Calculated properties

- hexagonal close-packed La, (0001) biaxial strain, ε = +0.8%: PET-OMat-S (machine-learned potential) cell volume per atom 38.0 Å^3/atom [lab value: unstrained La (Fm-3m): volume 37.03 Å³/atom (diffraction)]